{"formula": "C7H5Bi", "sg": "Pc", "xc": "r2SCAN+D3(BJ)", "volume per atom [Å3/atom]": 11.9}
{"formula": "hexagonal KErS2", "sg": "#194", "xc": "HSE", "volume per atom [Å3/atom]": 25.6, "observed": "KErS2 (R-3m): volume 25.17 Å³/atom (296 K, diffraction)"}
{"formula": "monoclinic AlGaO3", "sg": "#15", "case": "-1.6% biaxial strain in the (001) plane", "xc": "GGA-PBEsol", "volume per atom [Å3/atom]": 9.7}
{"formula": "orthorhombic CaCuBi", "sg": "#62", "xc": "r²SCAN", "remark": "doubtful: it relaxed to a cell whose proportions differ from the given one's by over 8%", "volume per atom [Å3/atom]": 24.9}
{"formula": "monoclinic NbWCu2Al4", "sg": "#5", "xc": "BEEF-vdW", "volume per atom [Å3/atom]": 15.0}
{"formula": "B1 CdS", "case": "+1.2% biaxial strain in the (111) plane", "xc": "DFT-LDA", "volume per atom [Å3/atom]": 19.4, "observed": "unstrained CdS (F-43m): volume 24.81 Å³/atom (diffraction)"}
{"formula": "orthorhombic Y2CuGe6", "sg": "#38", "xc": "GGA-PBEsol", "volume per atom [Å3/atom]": 18.9}
{"formula": "CdZn2SeTe2", "sg": "P3m1", "xc": "TPSSh", "volume per atom [Å3/atom]": 28.8}
{"formula": "HfTa2Fe3", "sg": "P4/mmm", "xc": "OFR2", "volume per atom [Å3/atom]": 14.3}
{"formula": "MoPd7", "sg": "P-6m2", "xc": "SevenNet-l3i5 (machine-learned potential)", "volume per atom [Å3/atom]": 15.4}
{"formula": "rhombohedral V2Se3", "sg": "#167", "xc": "GGA-PBEsol", "remark": "not the ground state; doubtful", "volume per atom [Å3/atom]": 17.6}
{"formula": "tetragonal AgZn2GaO4", "sg": "#121", "xc": "r²SCAN", "volume per atom [Å3/atom]": 12.7}